First-principles data

According to PET-OMAD-S (machine-learned potential), HfWCN [P3m1] (remark: without LO-TO splitting) has a top optical phonon of 724 cm⁻¹.

According to DFT-PBEsol, HfZrCN [P2/m] (ε_[001] = -1%, uniaxial) has a volume of 12 Å³ per atom.

At the DFT-PBEsol level, InGa2P2As [Imm2] shows a hole mass (harmonic mean over directions) of 0.128 m_e.

According to MACE-MPA-0 (machine-learned potential), ordered PbZr0.6Ti0.4O3 [R3m] (biaxially strained by +1.2% in the (0001) plane) has a volume of 15 Å³ per atom.

In the lab, SrTl (Pm-3m) shows a volume of 32.92 Å³/atom (diffraction). At the DFT-PBE level, SrTl [Pm-3m] shows a volume of 35 Å³ per atom.

At the LAK level, ZrPdTe2S2 [P2/m] (in the unit cell of PtPdTe2S2) shows a density of states within about 0.2 eV of the Fermi level of 0.190 states/eV per atom.

According to MS2, SiGe [R-3m] has a lowest optical phonon at the zone centre (negative if imaginary) of 86.85 cm⁻¹.

Measurements on MoSe2 (P63/mmc) find a smallest direct gap of 1.47 eV (single crystal, optical absorption). At the DFT (r2SCAN) level, 2H-MoSe2 [P63/mmc] shows a calculated smallest direct gap of 1.521 eV.

In the lab, MgAu (Pm-3m) shows a volume of 17.31 Å³/atom (diffraction). According to DFT-PBEsol, B2 MgAu [Pm-3m] has a volume of 17 Å³ per atom.

As measured, Ag5SbS4 (Cmc21) has a band gap of 1.62 eV (stephanite, powder, diffuse reflectance spectroscopy). According to DFT-PBEsol, Ag5SbS4 [Cmc2_1] has a calculated band gap of 0.6 eV.

According to PBE+D3(BJ), ordered SnS0.6Se1.4 [Cm] (biaxially strained by +2.4% in the (010) plane) (remark: doubtful) has a hole mass (harmonic mean over directions) of 0.380 m_e.

According to DFT (LDA), 4H-germanium carbide (biaxially strained by -2% in the (0001) plane) (remark: without LO-TO splitting) has a top optical phonon of 810 cm⁻¹.

At the DFT (r2SCAN) level, RuGe2 [Cmce] shows a volume of 16 Å³ per atom.

According to DFT (LDA), monoclinic barium bismuthate [C2/m] has a density of states within about 0.2 eV of the Fermi level of 0.070 states/eV per atom.

According to PET-OMAD-S (machine-learned potential), PdCu5Sn6 [P-3m1] has a volume of 18 Å³ per atom.

According to PW91, RhIrAl2 [Fm-3m] has a calculated band gap of 0.0 eV.

According to PET-OMat-S (machine-learned potential), ordered MnCd0.5Zn0.5 [P4/mmm] has a shear modulus (Hill average) of 42.76 GPa, a Young's modulus (Hill average) of 108.6 GPa, an elastic constant C11 of 124.2 GPa, an elastic constant C12 of 35.56 GPa, an elastic constant C13 of 71.77 GPa and an elastic constant C33 of 107.8 GPa.

At the PBE+D3(BJ) level, Zn2Cl3Br [P3m1] shows a mean electron mass of 0.35 electron masses.

According to DFT-PBEsol, NbCo2Ge [Fm-3m] (under 8 GPa pressure) has a lattice constant a of 5.810 Å, a density of 9.599 g/cm³, a mean distance to the nearest neighbour of 2.516 Å and a mean distance from the Nb site to its 8 nearest neighbours of 2.516 Å.

According to PET-OMat-S (machine-learned potential), BaTi3O6 [P4/mmm] (under 6 GPa pressure) has a volume of 12 Å³ per atom.

At the rVV10 level, GaB2N2P [Amm2] (in the unit cell of AlB2N2P) shows a mean electron mass of 0.41 electron masses.

At the DFT-PBEsol level, In2Al2N3P [Pm] shows a volume of 15 Å³ per atom.

At the DFT-PBE level, ordered W0.5Mo0.5O3 [P4/mmm] (under 10 GPa pressure) (remark: doubtful) shows a density of states within about 0.2 eV of the Fermi level of 0.056 states/eV per atom.

According to PET-OMat-S (machine-learned potential), Ga2Al2As3Bi [Pm] (biaxially strained by -1.5% in the (001) plane) has a volume of 25 Å³ per atom.